Computed values

Fe₂Co₃Ni₂ in I4mm, +1.2% uniaxial strain along [110] | GGA-PBE | average strain perpendicular to the loading direction -0.492 %
BiAlO₃ in P6₃/mmc | revPBE | computed E_gap 1.5 eV
Li₂InFeO₄ in I4̄m2, +3.6% shear strain between [100] and [001] | LDA | magnetic moment per atom 0.3 μB per atom
Ir₆Li₆Zn₂SnGe in Fmm2 | LDA (VWN) | D(E) averaged from about 0.4 eV below to about 0.4 eV above EF 0.422 states/eV per atom
Sn5MgO6 in P4mm, +1.6% biaxial strain in the (001) plane | PBE0@PBE | computed smallest direct gap 2.728 eV
MoGa₄ in Immm | GGA-PBEsol | a-axis lattice constant 3.852 Å | b-axis length 5.916 Å | lattice constant c 7.392 Å | ρ 7.389 g/cc | avg. NN distance rNN 2.442 Å | shortest Mo–neighbor distance in the first coordination shell 2.820 Å
ZrSnSe₄, two-dimensional crystal | LDA | computed E_gap 0.0 eV
TiPtS₄ in P2/m | PBE+D3(BJ) | formation energy from the elements -0.8 eV/atom
titanium in Fm3̄m | GGA-PBEsol | volume 17 Å^3/atom [measured: Ti (P63/mmc): volume = 17.66 Å³/atom (diffraction)]
In₂NAs in P3m1 | GGA-PBEsol (remark: doubtful) | mean Fermi velocity ⟨vF⟩ 3.579 10⁵ m/s
Li₃V₄FeO₁₂ in C2 | r²SCAN | magnetic moment per atom 0.1 μB per atom
Cs₂PbCdCl₆ in P4/mmm, -0.5% biaxial strain in the (001) plane | PET-MAD-S 1.6+D3(BJ) (machine-learned potential) | strain energy 0.331 meV atom⁻¹ | mean biaxial stress (tension positive) -0.334 GPa
Co₃MnSiO₇ in P6₃ | PBE+U | a-axis lattice constant 7.825 Å | lattice constant c 4.847 Å
Sb in Pm-3m | optB88-vdW | bulk modulus B0 48 GPa [measured: Sb (R-3m): bulk modulus = 38.3 GPa (298 K, isothermal)]
δ′-Ti2N in I41/amd, -2% biaxial strain in the (001) plane | GGA-PBEsol | a-axis lattice constant 4.026 Å | lattice constant c 8.876 Å | ρ 5.067 g/cc | avg. NN distance rNN 2.020 Å | shortest Ti–neighbor distance in the first coordination shell 2.020 Å | longest center-to-vertex distance in the Ti coordination polyhedron 2.046 Å [measured: unstrained Ti2N (P42/mnm): density = 4.91 g/cm³ (X-ray density); unstrained Ti2N (tetragonal ordered, I41/amd): a = 4.226, c = 8.452 Å (annealed at 800 K)]
sodium wolframate in Fd3̄m, at 10 GPa | GGA-PBE | computed E_gap 5.2 eV
K2ZrO3 in Pnma, +2.25% shear strain between [001] and [010] | r²SCAN | directionally averaged hole effective mass (harmonic mean) 2.416 m0 | strain energy 0.563 meV atom⁻¹ | shear stress 0.445 GPa
CdNi₃O₄ in Pm3̄m, +0.5% uniaxial strain along [111] | LDA (remark: doubtful) | maximum local spin moment 0.000 μB
Sn₅SSe₂Te₂ in Imm2, on the lattice of Ge5SSe2Te2 | GGA-PBEsol | avg. NN distance rNN 2.803 Å | mean distance between the tin site and the 6 closest atoms 2.860 Å
WMoSSe₃ in Pmn2₁, +0.5% biaxial strain in the (010) plane | PBE+D3(BJ) | volume 19 Å^3/atom
niobium(III) nitride in Fm3̄m | rSCAN | D(E) averaged from about 0.2 eV below to about 0.2 eV above EF 0.444 states/eV per atom | mean Fermi velocity ⟨vF⟩ 8.782 10⁵ m/s
AgCuPtSn in F4̄3m | GGA-PBE | formation energy from the elements -0.1 eV/atom
AlB₃N₃P in P3m1 | HSE06@PBE | computed smallest direct gap 2.553 eV
LiH₂N in I4̄ | HSE06@PBE | computed smallest direct gap 5.199 eV